Calculated properties

Hg2ZnTe3 (Cc) by PBEsol → average volume per atom 32 Å3/atom
AgTi (P4/nmm, tetragonal), neutral carbon interstitial defect, 32-atom cell by r2SCAN → near-Fermi-level density of states (DOS, window half-width ≈ 0.4 eV) 0.497 states/eV per atom
ordered Ta0.25Nb0.75O2 (Cmmm, orthorhombic), (010) surface, 10.4 Å film by r2SCAN → surface energy per unit area 1.1 J/m²
NaCl-type thorium monoantimonide, (001) surface, 15.7 Å film by r2SCAN → WF 3.4 eV
Ti2CN (R-3m, rhombohedral) by PBEsol → near-Fermi-level density of states (DOS, window half-width ≈ 0.4 eV) 0.310 states/eV per atom
Ga3PSb2 (Imm2, orthorhombic), (100) surface, 6.2 Å film by r2SCAN → surface energy per unit area 0.6 J/m²
Nb4Ca2SrBaO12 (I4mm, tetragonal) by PBEsol (remark: doubtful: the cell and its end members may not have kept one structure) → formation energy referenced to the P4mm phases of BaCaNb2O6 and SrCaNb2O6 0.377 meV/atom
Au4Ti (I4/m, tetragonal), (110) surface, 4.5 Å film by LDA → mean NN distance 2.685 Å, z_max − z_min of the slab's atomic positions 3.296 Å, shortest nearest-neighbor distance 2.668 Å
Ti7WC4 (R3m), neutral C interstitial, 24-atom cell by SCAN → near-Fermi-level density of states (DOS, window half-width ≈ 0.4 eV) 0.469 states/eV per atom
ordered GaAs0.5Sb0.5 (R3m, rhombohedral), selenium on the antimony site (site 2 of 2), 1 in 8 by PBEsol → near-Fermi-level density of states (DOS, window half-width ≈ 0.4 eV) 0.136 states/eV per atom
CaC2-I (I4/mmm) by PBEsol → average volume per atom 15 Å3/atom; vs lab value: CaC2 (P-1): volume = 16.32 Å³/atom (diffraction)
wurtzite cadmium(II) telluride, (10-10) surface, 8.1 Å film by revPBE → electron affinity χ 3.7 eV; vs lab value: CdTe (F-43m): electron affinity = 4.28 eV (p-type)
Pd4Y3 (R-3, rhombohedral) by r2SCAN → near-Fermi-level density of states (DOS, window half-width ≈ 0.4 eV) 0.483 states/eV per atom
Cu2Li3O4 (C2/m, monoclinic), nickel on the copper site, 16.7% Ni by PBE → near-Fermi-level density of states (DOS, window half-width ≈ 0.4 eV) 0.456 states/eV per atom, largest atomic spin magnetic moment 0.299 Bohr magnetons
diantimony trisulfide (R-3m, rhombohedral), neutral sulfur-on-antimony antisite, under +1.5% of biaxial strain in the (0001) plane, 35-atom cell by LDA (remark: doubtful: the moment doesn't fit the electron count, so bands are partly filled on this k-mesh) → theoretical largest gap near EF 0.471 eV, theoretical HOMO-LUMO energy gap ΔEHL 0.000 eV; vs lab value: undoped Sb2S3 (orthorhombic): band gap = 1.7 eV (0 K, approximate)
MoWS4 (P-6m2), Re substituting for Mo, under -1% of biaxial strain in the (0001) plane, 1 in 4 by PBE+D3(BJ) → unit-cell parameter a 3.119 Å, c-axis length 12.10 Å, ⟨d⟩ from the doped site to its 6 NNs 2.389 Å, ΔV/V (per-atom volumes) -0.410 %